Crystal & Symmetry & System & Functional & Remark & Result & measured \\
\hline
Cu8Co3 & C2/m & - & EAM (force field) & - & Hill-averaged shear modulus GH 55.17 GPa; Young's modulus (Voigt–Reuss–Hill average) 145.3 GPa; Poisson's ratio νH in the Hill approximation 0.317; longitudinal sound velocity vl (polycrystalline) 4.810 km/s; transverse elastic wave velocity in the polycrystal 2.491 km/s; Debye temperature derived from elastic moduli 366.4 K & - \\
MnRh2Se6 & C2/m & - & PET-OMat-S (machine-learned potential) & - & Hill-averaged shear modulus GH 48.47 GPa; Young's modulus (Voigt–Reuss–Hill average) 120.1 GPa; Poisson's ratio νH in the Hill approximation 0.238; longitudinal sound velocity vl (polycrystalline) 4.440 km/s; transverse elastic wave velocity in the polycrystal 2.602 km/s; Debye temperature derived from elastic moduli 322.3 K & - \\
Rb3ClBr2 & P-3m1 & - & SevenNet-l3i5 (machine-learned potential) & - & Hill-averaged shear modulus GH 4.23 GPa; Young's modulus (Voigt–Reuss–Hill average) 11.05 GPa; elastic tensor component C11 14.40 GPa; elastic tensor component C12 4.88 GPa; elastic tensor component C13 8.62 GPa; elastic tensor component C33 13.68 GPa & - \\
copper & Fm-3m & - & PET-MAD-S 1.6 (machine-learned potential) & - & Hill-averaged shear modulus GH 44.27 GPa; Young's modulus (Voigt–Reuss–Hill average) 119.5 GPa; elastic tensor component C11 164.2 GPa; elastic tensor component C12 115.9 GPa; elastic tensor component C44 66.29 GPa; Poisson's ratio νH in the Hill approximation 0.349 & shear modulus = 48.3 GPa (fcc), Young's modulus = 124 GPa (wire), C11 = 170 GPa (fcc), C12 = 119.9 GPa (single crystal, 298 K), C44 = 75.3 GPa (fcc), Poisson's ratio = 0.34 (isotropic) \\
RuPd3GeSi3 & R3 & - & MACE-MPA-0 (machine-learned potential) & - & Hill-averaged shear modulus GH 49.18 GPa; Young's modulus (Voigt–Reuss–Hill average) 127.3 GPa; elastic tensor component C11 169.5 GPa; elastic tensor component C12 67.15 GPa; elastic tensor component C13 66.82 GPa; elastic tensor component C33 189.7 GPa & - \\
PtInSi & Pnma & - & MACE-MPA-0 (machine-learned potential) & - & Hill-averaged shear modulus GH 16.87 GPa; Young's modulus (Voigt–Reuss–Hill average) 48.11 GPa; Poisson's ratio νH in the Hill approximation 0.426; longitudinal sound velocity vl (polycrystalline) 3.549 km/s; transverse elastic wave velocity in the polycrystal 1.276 km/s; Debye temperature derived from elastic moduli 164.5 K & - \\
Ta3W13 & Amm2 & - & PET-OMAD-S (machine-learned potential) & - & Hill-averaged shear modulus GH 105.0 GPa; Young's modulus (Voigt–Reuss–Hill average) 278.9 GPa; Poisson's ratio νH in the Hill approximation 0.328; longitudinal sound velocity vl (polycrystalline) 4.647 km/s; transverse elastic wave velocity in the polycrystal 2.351 km/s; Debye temperature derived from elastic moduli 311.2 K & - \\
Rh4CoCaP2 & Immm & - & PET-OMat-S (machine-learned potential) & - & Hill-averaged shear modulus GH 60.49 GPa; Young's modulus (Voigt–Reuss–Hill average) 160.9 GPa; Poisson's ratio νH in the Hill approximation 0.330; longitudinal sound velocity vl (polycrystalline) 5.466 km/s; transverse elastic wave velocity in the polycrystal 2.755 km/s; Debye temperature derived from elastic moduli 373.6 K & - \\
MoAsP & P2/c & - & PET-MAD-S 1.6 (machine-learned potential) & - & Hill-averaged shear modulus GH 92.70 GPa; Young's modulus (Voigt–Reuss–Hill average) 226.5 GPa; Poisson's ratio νH in the Hill approximation 0.222; longitudinal sound velocity vl (polycrystalline) 6.097 km/s; transverse elastic wave velocity in the polycrystal 3.645 km/s; Debye temperature derived from elastic moduli 476.5 K & - \\
PbBaCl & R-3m & - & SevenNet-0+D3(BJ) (machine-learned potential) & - & Hill-averaged shear modulus GH 8.47 GPa; Young's modulus (Voigt–Reuss–Hill average) 23.26 GPa; elastic tensor component C11 55.32 GPa; elastic tensor component C12 37.96 GPa; elastic tensor component C13 21.00 GPa; elastic tensor component C33 30.37 GPa & - \\
NiPdFe3Mn3 & Cmme & - & MACE-MPA-0 (machine-learned potential) & - & Hill-averaged shear modulus GH 46.40 GPa; Young's modulus (Voigt–Reuss–Hill average) 125.2 GPa; highest zone-center phonon frequency of the computed cell 267.6 cm^-1; relative energy vs. C2/m ordering -13.31 meV per atom; Poisson's ratio νH in the Hill approximation 0.348; longitudinal sound velocity vl (polycrystalline) 4.966 km/s & - \\
Hf4InC2As & P-6m2 & - & MACE-MPA-0 (machine-learned potential) & - & Hill-averaged shear modulus GH 85.12 GPa; Young's modulus (Voigt–Reuss–Hill average) 213.9 GPa; elastic tensor component C11 249.8 GPa; elastic tensor component C12 93.32 GPa; elastic tensor component C13 95.21 GPa; elastic tensor component C33 249.5 GPa & - \\
WCoGe & Pnma & - & SevenNet-l3i5 (machine-learned potential) & doubtful: it relaxed to a cell whose proportions differ from the given one's by over 8% & Hill-averaged shear modulus GH 49.32 GPa; Young's modulus (Voigt–Reuss–Hill average) 138.1 GPa; Poisson's ratio νH in the Hill approximation 0.400; longitudinal sound velocity vl (polycrystalline) 4.770 km/s; transverse elastic wave velocity in the polycrystal 1.948 km/s; Debye temperature derived from elastic moduli 276.2 K & - \\
dicobalt triselenide & R-3 & - & PET-OMat-S (machine-learned potential) & - & Hill-averaged shear modulus GH 40.33 GPa; Young's modulus (Voigt–Reuss–Hill average) 101.3 GPa; elastic tensor component C11 138.9 GPa; elastic tensor component C12 46.53 GPa; elastic tensor component C13 43.93 GPa; elastic tensor component C33 90.02 GPa & - \\
HgCdSSe & I-4m2 & - & PET-OMat-S (machine-learned potential) & - & Hill-averaged shear modulus GH 15.62 GPa; Young's modulus (Voigt–Reuss–Hill average) 42.16 GPa; highest zone-center phonon frequency of the computed cell 252.3 cm^-1; relative energy vs. Pmm2 ordering -0.791 meV per atom; Poisson's ratio νH in the Hill approximation 0.349; longitudinal sound velocity vl (polycrystalline) 3.298 km/s & - \\
Ti & Fm-3m & - & PET-MAD-S 1.6 (machine-learned potential) & - & Hill-averaged shear modulus GH 20.33 GPa; Young's modulus (Voigt–Reuss–Hill average) 56.55 GPa; Poisson's ratio νH in the Hill approximation 0.391; longitudinal sound velocity vl (polycrystalline) 5.027 km/s; transverse elastic wave velocity in the polycrystal 2.129 km/s; Debye temperature derived from elastic moduli 274.9 K & Ti (P63/mmc): shear modulus = 45 GPa (polycrystal, 298 K, commercial purity, grade 1, typical, torsion), Poisson's ratio = 0.31 (polycrystal, 298 K, typical value, isotropic), longitudinal speed of sound = 6.07 km/s (polycrystal, 295 K), transverse speed of sound = 3.11 km/s (polycrystal, 293 K); Ti (hcp, P63/mmc): Young's modulus = 110 GPa; Ti (hexagonal, P63/mmc): Debye temperature = 426 K (approximate) \\
TaPd3 & Pmmn & - & PET-OMat-S (machine-learned potential) & - & Hill-averaged shear modulus GH 81.14 GPa; Young's modulus (Voigt–Reuss–Hill average) 215.5 GPa; Poisson's ratio νH in the Hill approximation 0.328; longitudinal sound velocity vl (polycrystalline) 4.870 km/s; transverse elastic wave velocity in the polycrystal 2.464 km/s; Debye temperature derived from elastic moduli 329.6 K & - \\
InCo & Pm-3m & - & SevenNet-0 (machine-learned potential) & - & Hill-averaged shear modulus GH 23.76 GPa; Young's modulus (Voigt–Reuss–Hill average) 67.43 GPa; elastic tensor component C11 151.6 GPa; elastic tensor component C12 132.7 GPa; elastic tensor component C44 43.24 GPa; Poisson's ratio νH in the Hill approximation 0.419 & - \\
CdSrS2O8 & R-3 & same cell size and shape as SrMgS2O8 & SevenNet-l3i5 (machine-learned potential) & - & Hill-averaged shear modulus GH 29.70 GPa; Young's modulus (Voigt–Reuss–Hill average) 79.05 GPa; elastic tensor component C11 132.4 GPa; elastic tensor component C12 69.29 GPa; elastic tensor component C13 58.96 GPa; elastic tensor component C33 85.96 GPa & - \\
Zn2Ag2Sr3As4 & P-3m1 & - & PET-MAD-S 1.6 (machine-learned potential) & - & Hill-averaged shear modulus GH 31.86 GPa; Young's modulus (Voigt–Reuss–Hill average) 80.04 GPa; elastic tensor component C11 114.6 GPa; elastic tensor component C12 35.93 GPa; elastic tensor component C13 29.75 GPa; elastic tensor component C33 80.61 GPa & - \\
YGaN2 & P-3m1 & - & MACE-MPA-0+D3(BJ) (machine-learned potential) & - & Hill-averaged shear modulus GH 52.76 GPa; Young's modulus (Voigt–Reuss–Hill average) 137.1 GPa; elastic tensor component C11 163.8 GPa; elastic tensor component C12 103.5 GPa; elastic tensor component C13 65.72 GPa; elastic tensor component C33 226.4 GPa & - \\
Sr3AsClBr2 & P4/mmm & - & MACE-MPA-0 (machine-learned potential) & - & Hill-averaged shear modulus GH 19.65 GPa; Young's modulus (Voigt–Reuss–Hill average) 48.41 GPa; elastic tensor component C11 77.77 GPa; elastic tensor component C12 7.62 GPa; elastic tensor component C13 6.57 GPa; elastic tensor component C33 73.40 GPa & - \\
Na2PdCl6 & R-3 & - & rev-vdW-DF2 & - & Hill-averaged shear modulus GH 8.93 GPa; Young's modulus (Voigt–Reuss–Hill average) 22.85 GPa; elastic tensor component C11 36.18 GPa; elastic tensor component C12 13.90 GPa; elastic tensor component C13 10.75 GPa & - \\
RuSi2 & P4/mmm & - & MACE-MPA-0 (machine-learned potential) & - & Hill-averaged shear modulus GH 94.23 GPa; Young's modulus (Voigt–Reuss–Hill average) 244.7 GPa; elastic tensor component C11 328.8 GPa; elastic tensor component C12 120.3 GPa; elastic tensor component C13 131.3 GPa; elastic tensor component C33 408.2 GPa & - \\
TiW3Zr2C6 & P4mm & - & PET-OMat-S (machine-learned potential) & - & Hill-averaged shear modulus GH 158.0 GPa; Young's modulus (Voigt–Reuss–Hill average) 398.7 GPa; elastic tensor component C11 473.4 GPa; elastic tensor component C12 221.1 GPa; elastic tensor component C13 126.6 GPa; elastic tensor component C33 614.7 GPa & - \\
WTi2Ge2 & P4/mbm & - & PET-OMat-S (machine-learned potential) & - & Hill-averaged shear modulus GH 92.25 GPa; Young's modulus (Voigt–Reuss–Hill average) 233.2 GPa; elastic tensor component C11 288.9 GPa; elastic tensor component C12 162.4 GPa; elastic tensor component C13 94.72 GPa; elastic tensor component C33 229.8 GPa & - \\
TiPdSi & Pnma & - & MACE-MPA-0 (machine-learned potential) & - & Hill-averaged shear modulus GH 78.00 GPa; Young's modulus (Voigt–Reuss–Hill average) 201.6 GPa; Poisson's ratio νH in the Hill approximation 0.292; longitudinal sound velocity vl (polycrystalline) 6.260 km/s; transverse elastic wave velocity in the polycrystal 3.391 km/s; Debye temperature derived from elastic moduli 458.0 K & - \\
MoHf4CN4 & I4mm & - & MACE-MPA-0 (machine-learned potential) & - & Hill-averaged shear modulus GH 140.9 GPa; Young's modulus (Voigt–Reuss–Hill average) 364.6 GPa; elastic tensor component C11 492.6 GPa; elastic tensor component C12 212.1 GPa; elastic tensor component C13 175.3 GPa; elastic tensor component C33 537.3 GPa & - \\
CoMn5 & Cmmm & - & PET-OMat-S (machine-learned potential) & - & Hill-averaged shear modulus GH 90.77 GPa; Young's modulus (Voigt–Reuss–Hill average) 221.7 GPa; Poisson's ratio νH in the Hill approximation 0.221; longitudinal sound velocity vl (polycrystalline) 5.536 km/s; transverse elastic wave velocity in the polycrystal 3.313 km/s; Debye temperature derived from elastic moduli 488.3 K & - \\
Fe9Al2Ga & C2/m & C2/m order & MACE-MPA-0 (machine-learned potential) & - & Hill-averaged shear modulus GH 67.13 GPa; Young's modulus (Voigt–Reuss–Hill average) 178.1 GPa; highest zone-center phonon frequency of the computed cell 344.5 cm^-1; relative energy vs. Immm ordering -0.717 meV per atom; Poisson's ratio νH in the Hill approximation 0.327; longitudinal sound velocity vl (polycrystalline) 6.044 km/s & - \\
Cu2HPTe4 & P1 & - & SevenNet-0 (machine-learned potential) & - & Hill-averaged shear modulus GH 7.14 GPa; Young's modulus (Voigt–Reuss–Hill average) 19.82 GPa; Poisson's ratio νH in the Hill approximation 0.388; longitudinal sound velocity vl (polycrystalline) 2.654 km/s; transverse elastic wave velocity in the polycrystal 1.134 km/s; Debye temperature derived from elastic moduli 130.4 K & - \\
OsRb4O4 & C2/m & - & MACE-MPA-0+D3(BJ) (machine-learned potential) & - & Hill-averaged shear modulus GH 13.24 GPa; Young's modulus (Voigt–Reuss–Hill average) 34.77 GPa; Poisson's ratio νH in the Hill approximation 0.313; longitudinal sound velocity vl (polycrystalline) 3.089 km/s; transverse elastic wave velocity in the polycrystal 1.612 km/s; Debye temperature derived from elastic moduli 192.9 K & - \\